First-principles data

[PBEsol] Zr₅HfO₆ (P6̄2m): elastic stiffness coefficient c44 = 141.4 GPa, ω_max(Γ) of the simulation cell = 532.1 1/cm, formation energy referenced to the P6̄2m phases of ZrO and HfO = -6.323 meV per atom, ν (Hill average) = 0.254, longitudinal acoustic velocity (polycrystalline average) = 6.913 km s⁻¹, transverse acoustic velocity vT in polycrystalline form = 3.971 km s⁻¹
[HSE06] ZnGaAsS (R3m), (11-20) surface, 13.7 Å film: calculated energy band gap = 2.25 eV
[r2SCAN] Zn₂Ir₄ZrHf (I4̄m2): N(E) within ~0.4 eV of EF = 0.298 states/eV per atom
[PBEsol] IrCs₃F₆(010) (C2/m), 9.6-Å-thick slab: electron affinity χ = 1.70 eV
[LDA] Pt₇V(100) (I4/mmm), 9.7-Å-thick slab: net spin moment = 0.07 Bohr magnetons per atom
[DSH] ZrGeO4 (I41/a), Fe substituting for Ge, 1 in 8 (remark: doubtful): calculated largest energy gap near the Fermi level = 3.741 eV
[PET-OMAD-S (machine-learned potential)] Al₈RhNi₇ (Fd3̄m), large pair separation: defect pairing energy (negative when pairing is favourable) = 0.013 eV
[r2SCAN] Al₇P₄As₃ (P1), neutral P vacancy defect (site 2 of 2), 28-atom supercell: calculated largest energy gap near the Fermi level = 0.665 eV, calculated gap between the highest occupied and lowest unoccupied levels = 0.350 eV
[r2SCAN] Ni₂Ti₄O (Fd3̄m), N atom occupying an O lattice site, 1/4 substitution: N(E) within ~0.4 eV of EF = 0.773 states/eV per atom, near-EF spin polarization = 21.43 %, total magnetic moment per cell = 10.3 μ_B, highest spin moment of any atom = 0.452 μ_B
[r2SCAN] AlGa₃Sc₂N₆(010) (Cmmm), 12.8-Å-thick slab: E_vac − E_VBM = 3.83 eV
[MACE-MPA-0 (machine-learned potential)] Tl₃Eu (Pm3̄m): cell volume per atom = 30.0 Å³/atom [observed: volume 26.26 Å³/atom (diffraction)]
[PBEsol] PdTiSi (P6̄2m): N(E) within ~0.4 eV of EF = 0.629 states/eV per atom
[PBEsol] Ni₂Zr₅ (C2/c) (remark: without LO-TO splitting): top zone-centre optical mode = 236 1/cm
[HSE06] WMo2AlN4 (P3m1), (11-20) surface, 7.4 Å film: work function φ = 3.81 eV
[rVV10] InGa5TeSe5 (Cm): lowest ω_opt(Γ) (< 0 if imaginary) = 45.03 1/cm
[r2SCAN+rVV10] AlZrMg(101̄0) (P6̄2m), 20.4-Å-thick slab: N(E) within ~0.2 eV of EF = 0.672 states/eV per atom